[PBEsol] CdGa2S4 (Fd-3m), on the lattice of CdAl2S4: mh* (harmonic average over directions) = 0.654 m₀; vs experiment: unstrained CdGa2S4 (I-4): hole mass = 0.59 m_e (single crystal, 10 K, analysis of measured exciton spectra)
[PBEsol] Ga2ScYO6 (P21/c), -3% biaxial strain parallel to (001), zero out-of-plane strain: mh* (harmonic average over directions) = 1.131 m₀, elastic strain energy = 30.70 meV per atom, avg. in-plane stress (+ = tension) = -14.23 GPa
[PBE] Ti2ScNaO6 (I-42m): mh* (harmonic average over directions) = 1.046 m₀
[PBE] Cd3S2Se (P3m1), +1.5% biaxial strain in the (0001) plane, other dimensions held: mh* (harmonic average over directions) = 0.307 m₀, avg. in-plane stress (+ = tension) = 1.638 GPa
[r2SCAN+rVV10] Na3SbO4 (P-43n), (111) plane strained biaxially by +2%: mh* (harmonic average over directions) = 3.087 m₀
[PBEsol] InGaAl2Se6 (Pm), +3% shear strain between [001] and [010]: mh* (harmonic average over directions) = 0.736 m₀, elastic strain energy = 0.168 meV per atom, shear stress τ = 0.066 GPa
[r2SCAN+D3(BJ)] TiZrS3Se (P3m1) (remark: doubtful: the gap is so narrow that the bands may be inverted): mh* (harmonic average over directions) = 0.184 m₀
[PBE] CuLuSrS3 (Cmcm): mh* (harmonic average over directions) = 0.622 m₀
[r2SCAN] Al3Sc4N7 (R-3m), (0001) plane strained biaxially by +2%: mh* (harmonic average over directions) = 0.450 m₀, elastic strain energy = 13.36 meV per atom, avg. in-plane stress (+ = tension) = 10.58 GPa
[PBE] α-AlCaF5, sheared by +1.5% between the [001] and [010] axes (remark: doubtful): mh* (harmonic average over directions) = 5.138 m₀
[PBE] ZrHf3S8 (Pmm2): mh* (harmonic average over directions) = 0.369 m₀
[PBEsol] Ge2N2O (Cmc21), uniaxial ε_[001] = -1.5%, ε⊥ = 0: mh* (harmonic average over directions) = 1.760 m₀, elastic strain energy = 2.497 meV per atom, uniaxial normal stress (compression negative) = -3.345 GPa
[r2SCAN] Cd5S2Se2Te (I-4m2) (remark: doubtful): mh* (harmonic average over directions) = 0.296 m₀
[PBEsol] SnGeSi4N8 (Pm), (001) plane strained biaxially by -1%: mh* (harmonic average over directions) = 1.674 m₀
[r2SCAN] scheelite-type ThGeO4 (remark: doubtful): mh* (harmonic average over directions) = 1.679 m₀
[PBEsol] hexagonal LaPO4: mh* (harmonic average over directions) = 3.310 m₀